First-principles data

formula & space group & case & functional & remark & net magnetic moment [μB/atom] & experiment \\
\hline
VAg5 & P2/m & at 6 GPa & PBEsol & - & 0.00 & - \\
CuEuAs & P-62m, #189 & - & PBEsol & - & 2.31 & CuEuAs (hexagonal Ni2In-type, P63/mmc): saturation moment per atom = 2.333 μB (single crystal, in a saturating field, 2 K, vibrating sample magnetometry) \\
Gd3RuO7 & Cmcm & -0.75% biaxial strain in the (010) plane & PBEsol & - & 2.18 & - \\
VHf2S6 & R-3, #148 & at 2 GPa & OFR2 & - & 0.11 & - \\
Hg3CuMg2O6 & C2/m, #12 & - & PBEsol+U & - & 0.08 & - \\
MoRuIrO6 & P-3m1 & at 6 GPa & r2SCAN & - & 0.21 & - \\
InMo3O9 & P6mm, #183 & - & vdW-DF-cx & - & 0.03 & - \\
Ni4FeV & Cmmm, #65 & cell parameters taken from VFePd4 & LDA & doubtful & 0.00 & - \\
NpMn2Si2 & P4/mmm & - & PBEsol+SOC & - & 0.70 & - \\
AuNi4Mn & P-1, #2 & cell parameters taken from MnPd4Au & PBEsol & - & 0.20 & - \\
BaCoSeSO8 & Cm & spins parallel & LDA & - & 0.25 & - \\
Ni3Cr & Pmmm, #47 & - & PBEsol+SOC & doubtful & 0.10 & - \\
Ti2CrIr2CuGa2 & P-4m2 & P-4m2 order with 100% unlike pairs & PBEsol & - & 0.15 & - \\
HfFeMg4 & F-43m & - & HISS & not the ground state & 0.10 & - \\
Ni2SrO6 & P-31m, #162 & cell parameters taken from SrPt2O6 & rSCAN & - & 0.22 & - \\
Rb2AgRuF6 & Fm-3m & - & PBEsol & - & 0.10 & - \\
PuAg2Cl6 & C2/m, #12 & - & PBEsol & - & 0.44 & - \\
CoPt7 & Fm-3m, #225 & - & r2SCAN & doubtful & 0.59 & - \\
NiPtCo2 & Pmma, #51 & at 2 GPa & PBEsol & - & 1.07 & - \\
cobalt tetraborate & Cmcm, #63 & spin-polarized, FM & BLYP+U & - & 0.25 & - \\
InRhU & P-62m, #189 & - & r2SCAN & - & 0.76 & - \\
RuHf3Ca4O12 & P4/mmm, #123 & - & PBEsol & - & 0.09 & - \\
sodium iron trifluoride & Cmcm, #63 & -1% uniaxial deformation along [010] & LDA & - & 0.80 & - \\
lead iron tantalate & P4/mmm, #123 & biaxially strained by -1.2% in the (110) plane & r2SCAN+SOC & not the ground state & 0.48 & - \\
SnCuCo & I4mm, #107 & at 8 GPa & r2SCAN+rVV10 & - & 0.26 & - \\
Co2MnGe & Fm-3m, #225 & biaxially strained by -2% in the (111) plane & TM & - & 1.25 & unstrained Co2MnGe (L21, Fm-3m): saturation moment per atom = 1.28 μB (spontaneous magnetisation at 4.2 or 5 K) \\
TaCrF6 & P4/mmm, #123 & P4/mmm-ordered, unlike-pair fraction 33% & mTASK & - & 0.26 & - \\
CoCr3 & Pm-3n, #223 & cell parameters taken from Cr3Pd & PBEsol & - & 0.47 & - \\
Ni4Au2Pt & Cmmm, #65 & - & PBEsol & - & 0.39 & - \\
CsNiF3 & Pm-3m & - & PBEsol & - & 0.00 & CsNiF3 (phase not stated): saturation moment per atom = 0.12 μB (4.2 K, not the form ordering near 2.7 K) \\
Mg4Eu3Sr & P4/mmm, #123 & - & HSE06 & - & 2.82 & - \\
CuAg5Ni4 & P4/mmm, #123 & - & HSE06 & - & 0.38 & - \\